First-principles data

Within DFT (PBE), ordered Mg₁.₅Zn₀.₅SiO₄ [R3̄m, No. 166] ((0001) in-plane biaxial strain of +2.4%, no out-of-plane cell relaxation) is found to have an energy difference ΔE with respect to the unstrained lattice of 13.61 meV per atom and a mean in-plane normal stress in the tension-positive convention of 9.244 GPa. CdMn3Te4 [P-3m1] (at 6 GPa) was studied in DFT (PBE), where its ΔV/V0 equals -10.14 %. Within LDA (VWN), CuNi [P6̄m2, No. 187] is found to have an average electron speed at the Fermi level of 3.491 10⁵ m/s. Within DFT (PBEsol), Pb2SnTiO6 [R3m] is found to have a conduction-band effective mass of 0.85 mₑ. NiCO3 [R-3c] was studied in DFT (PBE), where its ρ equals 4.270 g/cm3, its mean nearest-neighbour distance equals 1.454 Å, its unit-cell parameter a equals 4.634 Å, its unit-cell parameter c equals 14.89 Å and its average distance from the Ni site to its 6 nearest neighbors equals 2.092 Å. Experimentally, it has a density of 4.4 g/cm³ and a = 4.609, c = 14.737 Å (gaspeite). Within DFT (PBEsol), Pd₃Fe [C2/m, No. 12] (at the lattice parameters of Ni₃Fe) is found to have an average DOS within approximately ±0.2 eV of the Fermi level of 1.027 states/eV per atom, an average electron speed at the Fermi level of 3.567 10⁵ m/s, a spin polarization near the Fermi level of -1.72 % and a maximum spin magnetic moment on a single atom of 2.454 μ_B. Measurements on unstrained Pd3Fe (AuCu3 type, Pm-3m) find an ordered moment of 2.73 μB (for Fe, literature value, atomic order possibly incomplete). Within DFT (PBEsol), Ru3Co [Immm] is found to have an average DOS within approximately ±0.2 eV of the Fermi level of 1.379 states/eV per atom, an average electron speed at the Fermi level of 2.793 10⁵ m/s, a spin polarization near the Fermi level of -21.34 % and a maximum spin magnetic moment on a single atom of 0.927 μ_B. Within PET-OMAD-S (machine-learned potential), LiCdPO4 [Pnma] (-0.75% uniaxial strain along [100]) is found to have a cell volume per atom of 11.5 Å^3/atom. In the lab, unstrained LiCdPO4 (Pna21) shows a volume of 11.54 Å³/atom (diffraction).